Calculated properties

## Sn2GeSi (space group Pmm2), -1% biaxial strain in the (001) plane
LDA results
remark: doubtful
average DOS within approximately ±0.2 eV of the Fermi level: 0.067 states/eV per atom

## Cu3Si (space group Fm-3m)
r²SCAN results
average DOS within approximately ±0.2 eV of the Fermi level: 0.211 states/eV per atom
Fermi velocity averaged over the Fermi surface: 11.50 10⁵ m/s

## beta-tin Ge (space group I4_1/amd)
PBEsol results
average DOS within approximately ±0.2 eV of the Fermi level: 0.389 states/eV per atom
Fermi velocity averaged over the Fermi surface: 13.58 10⁵ m/s

## Au2KBN2 (space group I4/mmm)
rSCAN results
average DOS within approximately ±0.2 eV of the Fermi level: 0.306 states/eV per atom

## TaSnSeTe3 (space group P3m1)
LDA results
average DOS within approximately ±0.2 eV of the Fermi level: 0.824 states/eV per atom

## ordered NbW0.75Mo0.25 (space group Pm), -4.5% biaxial strain parallel to (001), zero out-of-plane strain
PBEsol results
average DOS within approximately ±0.2 eV of the Fermi level: 0.524 states/eV per atom

## SbVS4 (space group P-6m2)
r²SCAN results
average DOS within approximately ±0.2 eV of the Fermi level: 0.299 states/eV per atom
spin polarization near E_F: 19.16 %
maximum atom-resolved spin moment: 1.085 μB

## beta-Co, under uniaxial strain of -1.5% in the [110] direction
optB88-vdW results
average DOS within approximately ±0.2 eV of the Fermi level: 1.142 states/eV per atom
Fermi velocity averaged over the Fermi surface: 3.711 10⁵ m/s
spin polarization near E_F: -72.42 %
maximum atom-resolved spin moment: 1.589 μB
experimental value: Co (cubic close-packed (fcc), nanocrystalline, Fm-3m): ordered moment = 1.8 μB (film, 21.6 nm, for Co, 300 K, SQUID magnetometry)

## AuSbS2 (space group P4mm), +1.2% uniaxial strain along [110]
r²SCAN+D3(BJ) results
average DOS within approximately ±0.2 eV of the Fermi level: 0.220 states/eV per atom
Fermi velocity averaged over the Fermi surface: 10.90 10⁵ m/s

## RhO2 (space group P42/mnm)
BLYP results
average DOS within approximately ±0.2 eV of the Fermi level: 0.710 states/eV per atom

## NbFeBa2O6 (space group P4/mmm), +3% biaxial strain parallel to (001), zero out-of-plane strain
revTPSS results
remark: not the ground state
average DOS within approximately ±0.2 eV of the Fermi level: 0.204 states/eV per atom
spin polarization near E_F: -45.82 %
maximum atom-resolved spin moment: 3.755 μB

## CuCdO2 (space group P3m1), under uniaxial strain of +2.4% in the [0001] direction, other dimensions fixed
LDA results
average DOS within approximately ±0.2 eV of the Fermi level: 0.748 states/eV per atom
maximum atom-resolved spin moment: 0.003 μB

## WTaS2Se2 (space group P3m1), (0001) in-plane biaxial strain of -1.2%
r²SCAN+D3(BJ) results
average DOS within approximately ±0.2 eV of the Fermi level: 0.401 states/eV per atom
strain energy: 4.905 meV per atom
mean in-plane stress σ_∥ (positive = tensile): -3.252 GPa

## TaGe (space group F-43m)
PBEsol results
average DOS within approximately ±0.2 eV of the Fermi level: 0.815 states/eV per atom
Fermi velocity averaged over the Fermi surface: 3.849 10⁵ m/s

## InTi2N MAX phase, at 3 GPa
PBEsol results
average DOS within approximately ±0.2 eV of the Fermi level: 0.531 states/eV per atom

## omega-phase Ti, at 4 GPa
PBE results
remark: doubtful: the average over energy may be far from the value at the Fermi level itself, and can even change the other way
average DOS within approximately ±0.2 eV of the Fermi level: 0.956 states/eV per atom